First-principles data

Q: What does r2SCAN+rVV10 give for Nb3Te4 in P6_3/m, #176?
A: The bulk modulus is 66 GPa.
When Nb3Te4 (P63/m) is measured, the bulk modulus is 70 GPa (synchrotron powder X-ray diffraction in a diamond anvil cell).

Q: What does r2SCAN+rVV10 give for ClO2PbSb in Cmcm, #63?
A: The bulk modulus is 62 GPa.

Q: What does r2SCAN meta-GGA give for CNb2 in Pnma, #62?
A: The bulk modulus is 238 GPa.

Q: What does r2SCAN+rVV10 give for AlNd5Te4 in I4/m, #87?
A: The bulk modulus is 60 GPa.

Task: estimate the r2SCAN meta-GGA result for Nb2Si3Zr3 in P6_3/mcm, #193.
Answer: bulk modulus 155 GPa

Task: estimate the r2SCAN+U result for Mn3O32P8Zn9 in P-1, #2.
Answer: bulk modulus 79 GPa

Task: estimate the DFT (PBEsol) result for La2OSc2Si2 in I4/mmm, #139.
Answer: bulk modulus 86 GPa

Q: What does r2SCAN meta-GGA give for La3N2Sb in Pmmn, #59?
A: The bulk modulus is 69 GPa.

Task: estimate the r2SCAN+rVV10 result for SeTe3Tl4 in I4/mcm, #140.
Answer: bulk modulus 35 GPa

Task: estimate the r2SCAN meta-GGA result for CdIrY4 in F-43m, #216.
Answer: bulk modulus 65 GPa

Task: estimate the r2SCAN meta-GGA result for BaBiLa in I4/mmm, #139.
Answer: bulk modulus 31 GPa

Q: What does r2SCAN meta-GGA give for BaPd3Sb in Imma, #74?
A: The bulk modulus is 72 GPa.

Task: estimate the r2SCAN+rVV10 result for CsSe2Te4 in P1, #1.
Answer: bulk modulus 14 GPa

Q: What does r2SCAN+rVV10 give for CuNaS3Ti in Pnma, #62?
A: The bulk modulus is 50 GPa.

Q: What does r2SCAN meta-GGA give for O5PbTi2 in Pmmn, #59?
A: The bulk modulus is 55 GPa.

Task: estimate the r2SCAN meta-GGA result for Mg7Sn in P-6m2, #187.
Answer: bulk modulus 43 GPa